Calculated properties

SrGe(BO$_3$)$_2$ in R-3, No. 148; HSE06 hybrid DFT; cell volume per atom: 10.8 Å³/atom
nickel(III) phosphate (NiPO4) in Cmcm, no. 63; r²SCAN+U; cell volume per atom: 10.5 Å³/atom
LiVO$_3$ in P2$_1$/m, No. 11, no spin; r2SCAN meta-GGA; cell volume per atom: 9.7 Å³/atom
BiF3 in Pm-3m; r2SCAN meta-GGA; cell volume per atom: 23.2 Å³/atom [experiment: BiF3 (Fm-3m): volume = 12.09 Å³/atom (295 K, diffraction)]
Cs$_2$K$_2$Ti$_3$F$_{12}$ in R-3m, No. 166; r²SCAN+U; cell volume per atom: 16.7 Å³/atom
LiAlSiS$_4$ in I-4, No. 82; r²SCAN+rVV10; cell volume per atom: 20.9 Å³/atom
NaPtCd$_2$ in Fm-3m, No. 225; r2SCAN meta-GGA; cell volume per atom: 18.6 Å³/atom
ScTi$_3$O$_6$ in R3, No. 146; r2SCAN meta-GGA; cell volume per atom: 10.8 Å³/atom
V2CrSi in Ama2; r2SCAN meta-GGA; cell volume per atom: 12.2 Å³/atom
Cs$_2$HfCl$_6$ in Fm-3m, No. 225; r²SCAN0; cell volume per atom: 32.0 Å³/atom
Cr$_7$Se$_9$Cl$_3$ in P1, No. 1; r2SCAN meta-GGA; cell volume per atom: 21.6 Å³/atom
Co$_2$FeGa in Fm-3m, No. 225; r2SCAN meta-GGA; cell volume per atom: 11.4 Å³/atom [experiment: volume = 11.80 Å³/atom (diffraction)]